First-principles data

- Hf3Se4Te2 [P3m1]: optB88-vdW average DOS within approximately ±0.2 eV of the Fermi level 0.205 states/eV per atom
- Cu2IrAg [P4/mmm]: HSE03 (remark: doubtful) average v_F 5.681 10⁵ m/s
- ordered CsVBr2.5Cl0.5 [Amm2]: PBEsol+SOC (remark: not the ground state) total magnetic moment per atom 0.6 Bohr magnetons per atom
- ordered BaS0.5Te0.5 [R3m]: DD-RSH-CAM theoretical E_g^dir 3.142 eV
- ordered Ca2NCl0.5I0.5 [R-3m]: PET-OMat-S (machine-learned potential) formation enthalpy -1.5 eV atom⁻¹
- TiCr2CN2 [P3m1]: BEEF-vdW total magnetic moment per atom 0.1 Bohr magnetons per atom
- ordered W0.25Mo0.75S0.25Se1.75 [P3m1]: M06-SX theoretical band gap 1.2 eV
- SrPdCu4 [P-6m2]: PBEsol stiffness matrix element C33 203.9 GPa, stiffness matrix element C44 47.43 GPa, Voigt-Reuss-Hill Poisson ratio ν_VRH 0.313, longitudinal wave velocity of the polycrystalline aggregate 4.574 km s⁻¹, transverse wave speed c_T in a polycrystalline solid 2.385 km s⁻¹, θ_D from elastic constants 316.5 K
- Hg2SbI2 [P-1]: r2SCAN+D3(BJ) (remark: without LO-TO splitting) highest phonon wavenumber at q = 0 (without LO–TO splitting) 179 cm⁻¹
- NbPt2Zn3 [P4/mmm]: r2SCAN formation enthalpy -0.4 eV atom⁻¹
- SrMo2Ge2C [P4/mmm]: r2SCAN+SOC average volume per atom 17 Å³/atom
- Ta3Ti3N4 [P4mm]: PET-OMat-S (machine-learned potential) Voigt–Reuss–Hill shear modulus 104.9 GPa, Young's modulus E in the Hill approximation 274.3 GPa, stiffness matrix element C11 409.2 GPa, stiffness matrix element C12 207.9 GPa, stiffness matrix element C13 165.4 GPa, stiffness matrix element C33 291.5 GPa
- ScLiS2 [R3m]: r2SCAN ρ_calc 2.428 g/cm³, average nearest-neighbor distance 2.452 Å, unit-cell parameter a 3.706 Å, lattice constant c 20.01 Å, mean distance d_avg of the 4 nearest atoms from the Li site 2.502 Å
- SnPtS3Te [P3m1]: HSE06+D3(BJ) average volume per atom 21 Å³/atom
- hexagonal WSi2 [P6_222], +1% strain applied along the [1-100] axis: LDA minimum optical phonon frequency ω_min at the Γ point (imaginary modes negative) 154.9 cm⁻¹
- beta-TiBr3 [P6_3/mcm]: rVV10 average volume per atom 28 Å³/atom [measured: TiBr3 (R-3): volume 28.21 Å³/atom (diffraction)]
- ordered WNbGe0.5Si3.5 [P4mm]: BEEF-vdW formation enthalpy -0.3 eV atom⁻¹
- SrCu2O2 [I4_1/amd]: r2SCAN minimum optical phonon frequency ω_min at the Γ point (imaginary modes negative) 56.79 cm⁻¹, lattice thermal conductivity at room temperature, averaged over x, y and z 2.730 W/m·K, phonon thermal conductivity κ_ph in the plane normal to c at room temperature 2.612 W/m·K, κ_ph ∥ c at room temperature 2.964 W/m·K, directionally averaged lattice thermal conductivity at room temperature without isotope scattering 2.742 W/m·K
- YCrF6 [R-3], (0001) biaxial strain, ε = -3%: PBEsol+DMFT largest long-lived d-shell local moment in the paramagnetic state 2.933 Bohr magnetons, maximum instantaneous local moment of a d shell 3.016 Bohr magnetons
- ordered CsMg0.5Cd0.5As0.75P0.25 [Fmm2]: r2SCAN minimum optical phonon frequency ω_min at the Γ point (imaginary modes negative) 52.94 cm⁻¹
- Al2TeSe4 [I4/m]: r2SCAN average volume per atom 27 Å³/atom
- MgAg2SiTe4 [I-4]: HISS compression modulus 43 GPa
- Zn3Cd3Se2Te4 [P3m1]: PBEsol (remark: without LO-TO splitting) highest phonon wavenumber at q = 0 (without LO–TO splitting) 217 cm⁻¹
- ordered Na0.5Li0.5BeSb [P-3m1]: HSE06 minimum optical phonon frequency ω_min at the Γ point (imaginary modes negative) 56.49 cm⁻¹
- Pb5SnSe3Te3 [P3m1]: PBEsol stiffness matrix element C33 69.92 GPa, stiffness matrix element C44 46.74 GPa, Voigt-Reuss-Hill Poisson ratio ν_VRH 0.255, longitudinal wave velocity of the polycrystalline aggregate 3.288 km s⁻¹, transverse wave speed c_T in a polycrystalline solid 1.885 km s⁻¹, θ_D from elastic constants 199.7 K
- LaGaOS2 [Pbcm]: HSE06 average volume per atom 18 Å³/atom
- SiBiS3 [P-31m]: rVV10 minimum optical phonon frequency ω_min at the Γ point (imaginary modes negative) 23.79 cm⁻¹
- LaLuO3 [P-6m2]: SevenNet-l3i5 (machine-learned potential) minimum optical phonon frequency ω_min at the Γ point (imaginary modes negative) 69.62 cm⁻¹
- Ir3PtAl4 [P4/mmm]: HSE06 (remark: doubtful: it includes the strain energy of another functional's geometry) formation enthalpy -1.1 eV atom⁻¹
- ordered In0.25Ga0.75P0.75As0.25 [R3m], lattice fixed to that of InGa3P3Sb: evGW0@r2SCAN theoretical E_g^dir 0.916 eV
- Cu2AgAu [P2/m]: SevenNet-0 (machine-learned potential) Voigt–Reuss–Hill shear modulus 24.69 GPa, Young's modulus E in the Hill approximation 69.18 GPa, Voigt-Reuss-Hill Poisson ratio ν_VRH 0.401, longitudinal wave velocity of the polycrystalline aggregate 3.564 km s⁻¹, transverse wave speed c_T in a polycrystalline solid 1.447 km s⁻¹, θ_D from elastic constants 196.9 K
- HfTaNi4Si4 [Cmmm], under an applied pressure of 5 GPa: r2SCAN minimum optical phonon frequency ω_min at the Γ point (imaginary modes negative) 102.1 cm⁻¹